Formula; Symmetry; System; Functional; Remark; Result; experimental value
rock salt MgSe; Fm-3m, cubic; Ge_Se, substitution level 1/27; r2SCAN+D3(BJ); -; "theoretical largest gap near E_F 0.859 eV; theoretical E_LUMO − E_HOMO 0.000 eV"; undoped MgSe (zincblende, F-43m): band gap 4.0 eV
TiBaAs2O8; C2/m, monoclinic; V_O (q = 0) (site 2 of 3), calculated in a cell of 36 atoms; HSE06 hybrid DFT; -; "theoretical largest gap near E_F 3.971 eV; theoretical E_LUMO − E_HOMO 3.971 eV"; -
CuCNS; P6_3mc, hexagonal; Co_Cu, substitution level 1/8; HSE06 hybrid DFT; -; "theoretical largest gap near E_F 2.975 eV; theoretical E_LUMO − E_HOMO 2.975 eV; net spin magnetic moment per cell 2 μB; highest spin moment of any atom 1.852 μB"; undoped CuCNS (P63mc): band gap 3.6 eV
TlHg2AgS4; I-42m, tetragonal; Cu_Ag, substitution level 1/4; HSE06 hybrid DFT; -; "theoretical largest gap near E_F 0.379 eV; theoretical E_LUMO − E_HOMO 0.379 eV"; -
Sn2Mg2P3As; C2, monoclinic; -; BEEF-vdW; -; "theoretical largest gap near E_F 1.188 eV; theoretical E_LUMO − E_HOMO 1.188 eV"; -
Zn3CdS3Se; P3m1, trigonal; V_Se (q = 0), calculated in a cell of 32 atoms; DFT (PBEsol); -; "theoretical largest gap near E_F 1.470 eV; theoretical E_LUMO − E_HOMO 1.470 eV"; -
AlScY6N8; R-3m, rhombohedral; Sc_Y (q = 0) (site 3 of 3), calculated in a cell of 48 atoms; HSE06 hybrid DFT; -; "theoretical largest gap near E_F 1.181 eV; theoretical E_LUMO − E_HOMO 1.181 eV"; -
Al2GaIn4N7; Cm, monoclinic; Hg_In (site 1 of 4), substitution level 1/8; HSE06 hybrid DFT; doubtful; "theoretical largest gap near E_F 0.494 eV; net spin magnetic moment per cell 0.000 μB; highest spin moment of any atom 0.213 μB"; -
Zn4SSe2Te; Cm, monoclinic; As_S, substitution level 1/4; vdW-DF3-opt1; -; "theoretical largest gap near E_F 0.803 eV; theoretical E_LUMO − E_HOMO 0.000 eV"; -
spinel In2CdSe4; -; -; r2SCAN meta-GGA; -; "theoretical largest gap near E_F 0.742 eV; theoretical E_LUMO − E_HOMO 0.742 eV"; In2CdSe4 (phase not stated): band gap 1.55 eV (298 K)
HgAg2SiSe3Te; Cm, monoclinic; Br_Se (site 2 of 2), substitution level 1/12; HSE06 hybrid DFT; -; "theoretical largest gap near E_F 0.690 eV; theoretical E_LUMO − E_HOMO 0.000 eV"; -
SnMo2WS8; P-6m2, hexagonal; Se_S (site 1 of 4), substitution level 1/24; MN15; -; "theoretical largest gap near E_F 2.071 eV; theoretical E_LUMO − E_HOMO 2.071 eV"; -